Ga$_{5}$PtY$_{3}$ (space group P$\bar{6}$2m) was studied in DFT (r2SCAN), where its enthalpy of formation equals -0.90 eV atom⁻¹.
Pb$_{3}$Cu$_{3}$P$_{4}$O$_{16}$ (space group C2/c) was studied in r2SCAN+U, where its enthalpy of formation equals -1.98 eV atom⁻¹.
Sn$_{2}$CrTi$_{6}$ (space group P$\bar{6}$2m) was studied in DFT (r2SCAN), where its enthalpy of formation equals -0.22 eV atom⁻¹.
Within r2SCAN+rVV10, PbBaSiS$_{4}$ (space group P2$_{1}$/m) is found to have an enthalpy of formation of -1.34 eV atom⁻¹.
cerium tritelluride (CeTe$_{3}$) (space group Cmcm) was studied in r2SCAN+rVV10, where its enthalpy of formation equals -1.15 eV atom⁻¹.
LaNaTe$_{2}$O$_{6}$ (space group C2/c) was studied in DFT (r2SCAN), where its enthalpy of formation equals -1.96 eV atom⁻¹.
PdIrRh (space group P$\bar{3}$m1) was studied in DFT (r2SCAN), where its enthalpy of formation equals 0.01 eV atom⁻¹.
Within DFT (r2SCAN), AgLiF$_{2}$ (space group C2/m) is found to have an enthalpy of formation of -2.14 eV atom⁻¹.
Experiment gives PdZr (Cm) a formation enthalpy of -122.6 kJ/mol (high-temperature mixing calorimetry at 1400 K). PdZr (space group Cmcm) was studied in DFT (r2SCAN), where its enthalpy of formation equals -0.68 eV atom⁻¹.
GdTl$_{2}$LiCl$_{6}$ (space group P$\bar{1}$) was studied in r2SCAN+rVV10, where its enthalpy of formation equals -2.00 eV atom⁻¹.
Within DFT (r2SCAN), La$_{3}$Ge$_{4}$ (space group Cmcm) is found to have an enthalpy of formation of -0.86 eV atom⁻¹.
Within DFT (r2SCAN), PdY$_{2}$Ge$_{2}$ (space group C2/m) is found to have an enthalpy of formation of -1.01 eV atom⁻¹.
InBa$_{3}$Sb$_{2}$O$_{9}$ (space group P$\bar{3}$m1) was studied in DFT (r2SCAN), where its enthalpy of formation equals -2.33 eV atom⁻¹.
Within DFT (r2SCAN), YZrRuIr (space group F-43m) is found to have an enthalpy of formation of -0.71 eV atom⁻¹.
TcPt3 (space group I4/mmm) was studied in DFT (r2SCAN), where its enthalpy of formation equals -0.12 eV atom⁻¹.
RbBaHgBr5 (space group C2/c) was studied in r2SCAN+rVV10, where its enthalpy of formation equals -1.57 eV atom⁻¹.
Within DFT (r2SCAN), NbTi$_{3}$Hf (space group P$\bar{1}$) is found to have an enthalpy of formation of 0.07 eV atom⁻¹.
Within r2SCAN+rVV10, PbTl$_{2}$Br$_{4}$ (space group Pbam) is found to have an enthalpy of formation of -0.98 eV atom⁻¹.
AmZnLaBaO$_{5}$ (space group Fmmm) was studied in DFT (r2SCAN), where its enthalpy of formation equals -2.91 eV atom⁻¹.
PaTh$_{2}$Na$_{3}$Te$_{6}$ (space group C2/m) was studied in r2SCAN+rVV10, where its enthalpy of formation equals -1.22 eV atom⁻¹.
Within DFT (r2SCAN), Ba2InGe (space group P21/m) is found to have an enthalpy of formation of -0.64 eV atom⁻¹.
Ga$_{4}$Cu$_{2}$Pd$_{3}$ (space group C2/m) was studied in DFT (r2SCAN), where its enthalpy of formation equals -0.38 eV atom⁻¹.
Within r2SCAN+rVV10, CeNpBr6 (space group C2/m) is found to have an enthalpy of formation of -1.97 eV atom⁻¹.
Within DFT (r2SCAN), ScCuF$_{5}$ (space group C2/c) is found to have an enthalpy of formation of -3.18 eV atom⁻¹.
Within DFT (r2SCAN), Ir$_{4}$Ca$_{2}$GeP$_{3}$ (space group P$\bar{4}$m2) is found to have an enthalpy of formation of -0.85 eV atom⁻¹.
Within r2SCAN+rVV10, Rb3NaU3S8 (space group R-3m) is found to have an enthalpy of formation of -1.71 eV atom⁻¹.
IrSnP (space group P21/c) was studied in DFT (r2SCAN), where its enthalpy of formation equals -0.48 eV atom⁻¹.
Within DFT (r2SCAN), LaNi2Bi2 (space group P4/nmm) is found to have an enthalpy of formation of -0.43 eV atom⁻¹.
VNbS$_{4}$ (space group Pm) was studied in r2SCAN+rVV10, where its enthalpy of formation equals -1.13 eV atom⁻¹.
Hf3TaNi2 (space group Fmm2) was studied in DFT (r2SCAN), where its enthalpy of formation equals -0.29 eV atom⁻¹.
CaGa3 (space group P63/mmc) was studied in DFT (r2SCAN), where its enthalpy of formation equals -0.38 eV atom⁻¹.
Na4LiPa3Se8 (space group R-3m) was studied in r2SCAN+rVV10, where its enthalpy of formation equals -1.53 eV atom⁻¹.